Formula; Symmetry; Case; Theory; Remark; Result; measured
Be; P6₃/mmc; -; AM05; -; bulk modulus B 124 GPa; bulk modulus 115.1 GPa
cubic Mg₂Ge; -; geometry optimized at the r²SCAN-D4 level; r²SCAN; of the electrons alone, at long wavelengths; "index of refraction 3.59; Δn 0.000"; refractive index 3.73
stibnite Sb₂S₃; Pnma; geometry: r2SCAN-rVV10; DD-r2SCANH with spin-orbit coupling; -; calculated band gap E_g 1.80 eV; band gap 1.72 eV (stibnite)
chalcopyrite AgInTe₂; -; -; HSEsol; -; calculated lowest direct bandgap 0.96 eV; smallest direct gap 1.12 eV (300 K, absorption)
greenockite (CdS); -; geometry: r2SCAN-rVV10; G₀W₀@PBE; -; calculated band gap E_g 2.22 eV; band gap 2.4 eV (greenockite)
scheelite ZrGeO₄; -; -; r2SCAN, Reuss's bound at 300 K; -; bulk modulus B 217 GPa; bulk modulus 238 GPa (high-pressure angle-dispersive powder X-ray diffraction)
NaBrO₃; P2₁3; -; r2SCAN+D4; -; "polycrystalline shear modulus G 19.8 GPa; isotropic Young's modulus 49.8 GPa; polycrystalline Poisson's ratio ν 0.261; elastic tensor component C11 66.7 GPa; elastic tensor component C12 18.7 GPa; elastic tensor component C13 18.7 GPa"; shear modulus 16.69 GPa (cubic, single crystal, 300 K, Hill average of single-crystal constants, adiabatic, ultrasonic pulse), Poisson's ratio 0.263 (cubic, single crystal, 300 K, Hill average of single-crystal constants, adiabatic, ultrasonic pulse), C11 63.5 GPa (77 K, ultrasonic pulse superposition), C12 16.28 GPa (single crystal)
V₂AlC MAX phase; -; -; BEEF-vdW; -; "cell length a 2.902 Å; cell parameter along the c axis 13.144 Å"; a = 2.916, c = 13.13 Å
NaH₃Se₂O₆; P2₁/c; -; BEEF-vdW; -; "cell length a 5.903 Å; length of lattice vector b 5.318 Å; cell parameter along the c axis 11.716 Å; beta 117.96 deg"; -
AlB2-type MnB₂; -; -; LAK; in its own antiferromagnetic order; magnetization M 0.00 μB per atom; saturation moment per atom 0.0633 μB (AlB2 type)
Ba₄Ge₃S₉Cl₂; P6₃; -; rVV10; -; cell volume per atom 28.3 Å³/atom; volume 27.96 Å³/atom (293 K, diffraction)
LaTe₃; Cmcm; -; r²SCAN; -; formation enthalpy -1.24 eV per atom; -